First-principles data

[rSCAN] SnSi3 (space group R3m), -0.8% biaxial strain in the (0001) plane: theoretical direct band gap = 0.702 eV
[hybrid DFT (HSE06)] SnSi2Ge3 (space group I-4m2), ε_[001] = +2%, uniaxial: theoretical direct band gap = 0.857 eV
[PBEsol+U] H4ZnO2Br2 (space group C2/m): theoretical direct band gap = 3.637 eV
[GFN1-xTB (tight binding)] γ-Si3N4 (space group Fd-3m), +0.8% uniaxial strain along [001]: theoretical direct band gap = 4.476 eV [observed: unstrained Si3N4 (cubic spinel, Fd-3m): band gap 4.8 eV (powder, soft X-ray absorption and emission spectroscopy)]
[DFT (r2SCAN)] wurtzite silicon carbide, under +6.75% shear between [11-20] and [1-100]: theoretical direct band gap = 4.205 eV [observed: unstrained SiC (cubic, F-43m): smallest direct gap 6.0 eV (300 K)]
[RS-DDH] ilmenite-type cadmium metastannate: theoretical direct band gap = 3.412 eV [observed: band gap 3.07 eV (ilmenite)]
[hybrid DFT (HSE06)] InAl2P3 (space group I-4m2), +2% biaxial strain parallel to (001), zero out-of-plane strain: theoretical direct band gap = 2.547 eV
[HISS] Mg6S2Te3Se (space group P1): theoretical direct band gap = 3.544 eV
[DFT (r2SCAN)] lithium tetraselenophosphate (space group Pmn21), 3 GPa: theoretical direct band gap = 2.325 eV
[hybrid DFT (HSE06)] strontium hexafluorotitanate (space group R-3m), -1.5% biaxial strain parallel to (0001): theoretical direct band gap = 6.666 eV
[hybrid DFT (HSE06)] YInSe2 (space group R-3m): theoretical direct band gap = 2.010 eV
[GW (G0W0@r2SCAN)] SrCaNCl (space group R3m): theoretical direct band gap = 3.601 eV
[hybrid DFT (HSE06)] CaPbCdO2ICl (space group Cm): theoretical direct band gap = 4.145 eV
[hybrid DFT (HSE06)] SrBaNI (space group P63mc): theoretical direct band gap = 2.599 eV
[DD-RSH-CAM+SOC] PbHg2MgTe4 (space group I-4): theoretical direct band gap = 1.834 eV
[rVV10] tritin tetroxide (space group P21/c): theoretical direct band gap = 2.334 eV
[DD-r2SCANH] BaSrHf2O6 (space group R3): theoretical direct band gap = 7.336 eV
[DFT (PBEsol)] Ba4SrAu2S7O (space group Cm), +3% biaxial strain parallel to (100): theoretical direct band gap = 0.215 eV
[B3LYP] zircon-type calcium chromate: theoretical direct band gap = 3.847 eV
[hybrid DFT (HSE06)] Li2InGaSe4 (space group I-42m): theoretical direct band gap = 2.252 eV, reciprocal of the direction-averaged inverse hole effective mass = 0.487 m0
[LMBJ] SiP (space group C2/m), +3% uniaxial strain along [010]: theoretical direct band gap = 1.157 eV [observed: unstrained SiP (Cmc21): band gap 1.71 eV]
[HLE16] BiTeF (space group P3m1), ε_[11-20] = -0.8%, uniaxial: theoretical direct band gap = 1.862 eV
[evGW0@r2SCAN] InAu2AsTe4 (space group P1): theoretical direct band gap = 0.817 eV
[TASK] CuGaSnSe4 (space group I-4), in the unit cell of CuAlSnSe4: theoretical direct band gap = 1.152 eV
[r2SCAN+D3(BJ)] ZnCd3Te3Se (space group R3m): theoretical direct band gap = 1.157 eV
[DFT (r2SCAN)] SrAgSeCl (space group P4/nmm): theoretical direct band gap = 1.575 eV
[hybrid DFT (HSE06)] Ca2STe (space group R3m): theoretical direct band gap = 3.142 eV
[evGW0@r2SCAN] GaAl2As3 (space group I-4m2), at 1 GPa: theoretical direct band gap = 2.148 eV
[LDA (VWN)] In2GaN3 (space group P-3m1): theoretical direct band gap = 0.673 eV
[DFT-LDA] CsRb3S2 (space group P-4m2): theoretical direct band gap = 1.684 eV
[DSH] chalcopyrite copper aluminum disulfide (space group I-42d): theoretical direct band gap = 3.899 eV [observed: band gap 3.49 eV (chalcopyrite, direct)]
[hybrid DFT (HSE06)] Na2CdSnSTe3 (space group Cm): theoretical direct band gap = 1.011 eV